With DFT-PBE, we obtain for TaNb7N8 in P2/m an electronic density of states near the Fermi level (within about 0.4 eV) of 0.432 states/eV per atom.
Calculations on tungsten hafnium sulfide (W3HfS8) in P-6m2, no. 187 with r2SCAN+rVV10 yield an electronic density of states near the Fermi level (within about 0.4 eV) of 0.092 states/eV per atom.
Calculations on ordered W0.5Mo0.5As0.5P0.5 in Pmm2, no. 25 with optB88-vdW yield an electronic density of states near the Fermi level (within about 0.4 eV) of 0.465 states/eV per atom.
With DFT (LDA), we obtain for ordered Ta0.5Nb0.5VN2 in Pm, no. 6 (-0.75% uniaxial strain along [100]) an electronic density of states near the Fermi level (within about 0.4 eV) of 0.178 states/eV per atom.
Calculations on HfMn6Sn6 intermetallic in P6/mmm, no. 191 (+1.5% biaxial strain in the (0001) plane, other dimensions held) with WC yield an electronic density of states near the Fermi level (within about 0.4 eV) of 0.610 states/eV per atom, a spin polarization around the Fermi energy of -2.97 % and a highest spin magnetic moment among all atomic sites of 2.415 Bohr magnetons. As measured, unstrained HfMn6Sn6 (P6/mmm) has an ordered moment of 2.18 μB (for Mn, at 2 K, by neutron diffraction).
With PW91, we obtain for titanium tantalum niobium silicide (TiTa2NbSi8) in Pmm2, no. 25 an electronic density of states near the Fermi level (within about 0.4 eV) of 0.430 states/eV per atom.
Calculations on tantalum vanadium oxide (TaVO5) in Cmmm, no. 65 with DFT-PBEsol yield an electronic density of states near the Fermi level (within about 0.4 eV) of 0.158 states/eV per atom.
Calculations on ordered Hf0.25Zr0.75Se2 in C2/m, no. 12 (+1.8% shear strain between [100] and [010]) with DFT-PBE (remark: doubtful) yield an electronic density of states near the Fermi level (within about 0.4 eV) of 0.333 states/eV per atom.
With DFT-PBEsol, we obtain for Mg3Ag13 intermetallic in P4mm, no. 99 (-1% biaxial strain in the (001) plane) an electronic density of states near the Fermi level (within about 0.4 eV) of 0.258 states/eV per atom and an average in-plane stress (tensile positive) of -1.225 GPa.
With DFT-PBEsol, we obtain for zirconium tantalum carbide (Zr2Ta5C7) in C2/m, no. 12 (+0.8% uniaxial strain along [001]) an electronic density of states near the Fermi level (within about 0.4 eV) of 0.298 states/eV per atom, a strain energy per atom of 1.205 meV per atom and a tension-positive uniaxial stress of 4.308 GPa.
Calculations on OsRh3B8 in Amm2 (-2.4% biaxial strain in the (001) plane, other dimensions held) with DFT-r2SCAN yield an electronic density of states near the Fermi level (within about 0.4 eV) of 0.386 states/eV per atom.
With DFT (LDA), we obtain for ordered Hg2SnS2.5Te0.5 in P3m1, no. 156 (at 1 GPa) an electronic density of states near the Fermi level (within about 0.4 eV) of 0.230 states/eV per atom.